DFT results

| formula | symmetry | case | functional | remark | result | measured |
|---|---|---|---|---|---|---|
| BiTeF | P63mc | - | SevenNet-l3i5+D3(BJ) (machine-learned potential) | - | bulk elastic modulus 37 GPa | - |
| N2H8AtCl | F-43m, #216 | P = 6 GPa | DD-RSH-CAM | - | computed lowest direct band-gap energy E_dir 6.628 eV | - |
| NaIn2GaI4 | P2/m, #10 | -0.75% uniaxial deformation along [001] | PBEsol | without LO-TO splitting | highest optical phonon frequency at Γ 130 cm^-1 | - |
| Cd2SCl2 | P-3m1, #164 | - | PET-OMAD-S+D3(BJ) (machine-learned potential) | - | ΔEf -0.96 eV per atom | - |
| La2Rh2Sb | Immm, #71 | - | r²SCAN | - | density of states within about 0.2 eV of the Fermi energy 0.471 states/eV per atom; direction-averaged Drude plasma frequency 3.222 eV; direction-averaged resistivity scaling figure of merit (ρ0λ) 22.70 10⁻¹⁶ Ω m² | - |
| NaSbS2 | Pm | - | PBEsol | - | arithmetic mean of the Voigt and Reuss shear moduli 16.78 GPa; polycrystalline Young's modulus (Hill) 42.15 GPa; Poisson's ratio (Voigt–Reuss–Hill average) 0.256; polycrystalline longitudinal sound velocity 3.681 km/s; S-wave velocity of the polycrystalline material 2.107 km/s; Debye temperature (elastic) 245.3 K | - |
| Ca2Sc2O5 | C2/m, #12 | - | rigid-ion Morse (force field) | - | bulk elastic modulus 153 GPa | - |
| HfZr2TiO8 | P-42m, #111 | - | RS-DDH | - | computed lowest direct band-gap energy E_dir 5.418 eV | - |
| SnSi4C | Imm2, #44 | P = 4 GPa | PET-OMat-S (machine-learned potential) | - | lowest Γ-point phonon frequency excluding acoustic modes (imaginary reported as negative) 87.65 cm^-1 | - |
| Na2ThP2 | P-3m1, #164 | +3% uniaxial deformation along [0001] | PBEsol | without LO-TO splitting | highest optical phonon frequency at Γ 259 cm^-1 | - |
| TiAl2 | P2_1/m, #11 | - | r²SCAN | - | computed electronic band gap 0.00 eV | - |
| RbTaF6 (rubidium hexafluorotantalate(V)) | Fm-3m, #225 | +2% uniaxial deformation along [111] | PET-MAD-S 1.6+D3(BJ) (machine-learned potential) | - | mean atomic volume 25.9 Å³ per atom | - |
| CoPS (cobalt phosphosulphide) | Pmn2_1, #31 | +1% uniaxial deformation along [100] | PET-OMat-S (machine-learned potential) | - | mean atomic volume 13.7 Å³ per atom | - |
| Pb2CdS2Se | Cm, #8 | (001) plane strained biaxially by +3%, remaining dimensions unchanged | PBEsol | - | elastic strain energy 13.83 meV per atom; ⟨σ∥⟩ (tension positive) 2.541 GPa | - |
| CaCd2GeSi | I4mm | on the lattice of CaAg2GeSi | HSE06 | - | computed electronic band gap 0.00 eV | - |
| Ce3SnO8 | Pm-3m | - | optPBE-vdW | - | ΔEf -3.09 eV per atom | - |
| CsNa2As | Fm-3m | - | AM05 | without LO-TO splitting | highest optical phonon frequency at Γ 136 cm^-1 | - |
| Ag4BrCl3 | Amm2, #38 | - | mBEEF | - | computed electronic band gap 1.88 eV | - |
| NbVIr2 | P4/mmm | - | optB86b-vdW | - | density of states within about 0.2 eV of the Fermi energy 0.882 states/eV per atom; ⟨vF⟩ 4.164 10⁵ m/s | - |
| NaGeSb | P6_3mc, #186 | (0001) plane strained biaxially by +2%, remaining dimensions unchanged | optB88-vdW | - | elastic strain energy 5.030 meV per atom; ⟨σ∥⟩ (tension positive) 1.481 GPa | - |
| CdZnSi2SbP3 | P1, #1 | - | PBEsol | doubtful | mean clamped-ion dielectric constant 12.94; polarization-averaged long-wavelength refractive index 3.597 | - |
| CoPt3Si8 | Cmmm | - | PET-OMat-S (machine-learned potential) | - | bulk elastic modulus 152 GPa | - |
| LaCo2Si2 | I4/mmm, #139 | cell parameters taken from LaOs2Si2 | r²SCAN | - | direction-averaged resistivity scaling figure of merit (ρ0λ) 13.31 10⁻¹⁶ Ω m²; resistivity–mean free path product in the basal plane 13.87 10⁻¹⁶ Ω m²; ρ0 × λ (∥ c) 12.31 10⁻¹⁶ Ω m² | - |
| GaAl2N3 | Immm, #71 | -1.5% biaxial strain parallel to (010) | G0W0+BSE | - | refractive index at 589 nm including excitonic effects 2.350 | GaAl2N3 (alloy, P63mc): refractive index = 2.176 (film, in the basal plane, prism coupling at 632.8 nm) |
| Al3BN2As2 | P3m1, #156 | - | HSE06 | - | computed electronic band gap 0.00 eV | - |
| Ni7Ge | Fm-3m, #225 | - | r²SCAN+SOC | - | density of states within about 0.2 eV of the Fermi energy 0.915 states/eV per atom; highest spin magnetic moment among all atomic sites 0.802 μ_B; magnitude of the largest atomic orbital magnetic moment 0.056 μ_B | - |
| Ni3AuSn2 | P6/mmm, #191 | - | PBEsol | - | mean atomic volume 16.4 Å³ per atom | - |
| WAlS4 | Cmmm, #65 | applied [100]–[001] shear of +1.8% | MACE-MPA-0 (machine-learned potential) | - | lowest Γ-point phonon frequency excluding acoustic modes (imaginary reported as negative) -106.9 cm^-1 | - |
| Ca3Mg | Pm-3m | - | r²SCAN | doubtful | ⟨vF⟩ 3.722 10⁵ m/s | - |
| La3LuO6 | P3m1, #156 | ε = +3.6% along [0001], all other strain components zero | PBEsol | - | computed electronic band gap 3.74 eV | - |
| MgZnHgCl6 | Cm, #8 | - | LDA+U | - | static k value 8.0 | - |
| CaO3 | Aea2, #41 | (001) plane strained biaxially by +1.5%, remaining dimensions unchanged | r²SCAN | - | computed lowest direct band-gap energy E_dir 2.970 eV | - |